formula	space group	case	functional	result	experiment
hexagonal UIrAl	P6̄2m	-	DFT-r2SCAN	maximum magnetic moment on an individual atom 1.98 Bohr magnetons; magnetisation μ_0M 0.00 T; absolute spin polarisation at the Fermi level 0.00 %; FM stabilisation energy against the most favourable competing order -6 meV per magnetic atom	ordered moment 0.93 μB (for U, neutron diffraction), net moment 0.32 μB/atom (at a low temperature, by magnetisation measurements, on a single crystal)
rhombohedral CdGa₄Sb₄Te	R3m	(112̄3) surface	r2SCAN+rVV10	surface energy σ 0.7 J m-2	-
triclinic BaMg₈Zn₁₅S₂₄	P1	(101̄) surface	DFT-r2SCAN	surface energy σ 0.5 J m-2	-
triclinic Zn₁₅OsO₁₆	P1	-	DFT-r2SCAN	magnetic moment per atom 0.1 Bohr magnetons per atom	-
orthorhombic K₂AuSb	Cmcm	-	DFT-r2SCAN	G 9 GPa; modulus of elasticity in tension 23 GPa	-
tetragonal AgInSnSe₄	I4̄	-	r2SCAN+rVV10	enthalpy of formation -0.5 eV atom⁻¹	-
monoclinic Sr₅LaO₆	C2/m	(130) surface	DFT-r2SCAN	vacuum work function 2.8 eV	-
trigonal MgTe₂	P3̄m1	-	vdW-DF3-opt2	enthalpy of formation -0.3 eV atom⁻¹	-
cubic Fe₂CoGa	F4̄3m	(110) surface	DFT-r2SCAN	O adsorption energy (r2SCAN) -0.761 eV	-
monoclinic LuWO₄	P2/c	-	r2SCAN+U+rVV10	theoretical band-gap energy 1.5 eV	-
CdGeO₃ ilmenite	-	-	DFT-r2SCAN	enthalpy of formation -1.6 eV atom⁻¹	-
triclinic Li₃Al₄O₇(OH)	P1	spin-restricted	DFT-r2SCAN	D_calc 2.55 g cm⁻³; E_coh 5.55 eV atom⁻¹	-